Benchmark for Th2NiB10 (Pbam)

### Volume
| source | value | notes |
|---|---|---|
| measured | 10.15 Å³/atom | diffraction |
| r2SCAN | 10.15 Å³/atom | calculated |